DFT results

[rVV10] monoclinic Tl2Te (thallium(I) telluride) [C2/c, no. 15]: lattice constant a = 16.130 Å, b lattice parameter = 9.187 Å, c = 31.873 Å, ∠(a, c) = 101.02 deg
[LDA] rutile zinc fluoride [P42/mnm, no. 136]: lattice constant a = 4.630 Å, c = 3.088 Å [observed: a = 4.703, c = 3.133 Å (tetragonal)]
[vdW-DF3-opt2] monoclinic RbAuCl4 (rubidium tetrachloroaurate) [C2/c, no. 15]: lattice constant a = 12.126 Å, b lattice parameter = 5.750 Å, c = 9.842 Å, ∠(a, c) = 101.10 deg [observed: b = 5.902 Å (crystal structure determination, on the paper's own axes)]
[PBE+D3] cubic AlAu2Hf [Fm-3m, no. 225]: lattice constant a = 6.550 Å [observed: a = 6.55 Å (Cu2AlMn type, from two-phase alloy of this nominal composition, X-ray powder diffraction)]